Computed values

PBE run on ordered CuIn0.5Al0.5O2 (P-31m, No. 162) finished: effective mass of electrons = 0.53 m0
PBE0@PBE run on PbGe3Si2N8 (Pm, No. 6), -3.6% axial strain in the [010] direction finished: theoretical min. direct gap = 2.966 eV
r2SCAN run on Co3Pt2Si10 (I4/mmm, No. 139), biaxially strained by -1.5% in the (100) plane, cell otherwise fixed finished: D(E) averaged from about 0.4 eV below to about 0.4 eV above E_F = 0.204 states/eV per atom, E_strained − E_unstrained = 8.715 meV per atom, avg. in-plane stress (+ = tension) = -6.901 GPa
SevenNet-0 (machine-learned potential) run on ScCd2 (P6/mmm), at 3 GPa finished: lowest ω_opt(Γ) (< 0 if imaginary) = 44.47 1/cm
LDA run on NbSn3S8, nanosheet finished: D(E) averaged from about 0.2 eV below to about 0.2 eV above E_F = 0.352 states/eV per atom
HSE06@PBE run on ordered In0.25Ga0.25Al0.5As0.25P0.5Sb0.25 (Pm, No. 6) finished: theoretical min. direct gap = 0.942 eV
PBE run on ScNbNi2 (Pm), -3% uniaxial strain along [001] finished: first-shell Ni bond distance (max.) = 3.070 Å, avg. transverse strain ε_T = 1.373 %
LDA run on SnMoSe4, nanosheet, in-plane uniaxial ε = +2.4%, ⊥ shortest lattice translation finished: electron work function = 5.4 eV
PET-OMat-S (machine-learned potential) run on kalsilite (KAlSiO4) (P63, No. 173) finished: cell volume per atom = 15 Å3/atom [experimental value: volume 14.35 Å³/atom (diffraction)]
PBE+U run on CsNaVO3 (Cmcm, No. 63) finished: a-axis length = 6.053 Å, b-axis length = 11.47 Å, lattice parameter c = 5.668 Å
PBEsol run on Lu4Ag2LiCuS8 (Cm), -1.5% biaxial strain in the (001) plane finished: first-shell Ag bond distance (max.) = 2.539 Å, strain perpendicular to the (001) plane = 1.225 %
PBEsol run on ZnGa2S4 (I-4, No. 82), with the lattice vectors of ZnGa2Se4 (remark: doubtful) finished: hole effective mass (harmonic mean over directions) = 0.555 m0
PBE run on CoCu (C2/m, No. 12) finished: Cu-site bond length averaged over the 8 nearest neighbours = 2.535 Å
MACE-MPA-0 (machine-learned potential) run on ordered Si0.25Ge0.75 (P-6m2, No. 187), uniaxially strained by +2% along [1-100], zero transverse strain (remark: without LO-TO splitting) finished: highest-frequency Γ mode without LO–TO splitting = 383 1/cm
PBEsol run on TiZr2NbSi4 (Pmmm, No. 47), -1.2% biaxial strain parallel to (001) finished: cell volume per atom = 16 Å3/atom
GFN1-xTB (tight binding) run on wurtzite GaAs (P63mc, No. 186) finished: compression modulus = 54 GPa [experimental value: GaAs (cubic, F-43m): bulk modulus 75 GPa]
SevenNet-l3i5 (machine-learned potential) run on Cs4TlNbBr12 (R-3m, No. 166) finished: lowest ω_opt(Γ) (< 0 if imaginary) = 16.76 1/cm
r2SCAN+rVV10 run on Mn2AsCl (Cm, No. 8), with the lattice vectors of Mn2PCl finished: D(E) averaged from about 0.4 eV below to about 0.4 eV above E_F = 0.466 states/eV per atom, max. atomic spin moment m_s = 3.699 μB
MACE-MPA-0 (machine-learned potential) run on Mg2Sn2GeO8 (C2/m) finished: Hill shear modulus = 36.51 GPa, Young's modulus E in the Hill approximation = 96.88 GPa
PBEsol run on NaCuO2 (P4/mmm, No. 123) finished: cell volume per atom = 11 Å3/atom [experimental value: NaCuO2 (C2/m): volume 11.44 Å³/atom (diffraction)]
PBE run on TiRuIrAl (P4mm, No. 99), uniaxially strained by +3% along [001], zero transverse strain (remark: without LO-TO splitting) finished: highest-frequency Γ mode without LO–TO splitting = 375 1/cm
SevenNet-l3i5 (machine-learned potential) run on InAlSe3 (R32, No. 155) finished: lowest ω_opt(Γ) (< 0 if imaginary) = 43.21 1/cm
PET-OMAD-S (machine-learned potential) run on In2PN (P-4m2, No. 115) finished: cell volume per atom = 20 Å3/atom
PET-OMAD-S+D3(BJ) (machine-learned potential) run on YSc2Ga2N5 (Imm2), +1.6% uniaxial strain along [001] finished: cell volume per atom = 11 Å3/atom
MACE-MPA-0 (machine-learned potential) run on Ni6Al2BiSb (Pmm2) finished: compression modulus = 125 GPa
PET-OMat-S (machine-learned potential) run on Ga2Al3P2As3 (Cm) finished: heat of formation = -0.5 eV atom⁻¹
HSE06@PBE run on LiPSe2 (Cc, No. 9), +1.6% biaxial strain parallel to (100) finished: theoretical bandgap = 1.8 eV
PET-MAD-S 1.6 (machine-learned potential) run on Li2Pt5Zn5 (Cmm2, No. 35), -0.5% biaxial strain parallel to (001) finished: E_strained − E_unstrained = 0.541 meV per atom, avg. in-plane stress (+ = tension) = -1.008 GPa
vdW-DF run on 2H delafossite GaCuO2 finished: cell volume per atom = 12 Å3/atom [experimental value: GaCuO2 (R-3m): volume 11.32 Å³/atom (diffraction)]
PBE run on AuInO2 (P3m1, No. 156) finished: cell volume per atom = 18 Å3/atom
SevenNet-0 (machine-learned potential) run on BaZrO2 (R3m, No. 160) finished: compression modulus = 85 GPa
PBE run on KLaRu2O6 (P4/mmm, No. 123) finished: heat of formation = -1.7 eV atom⁻¹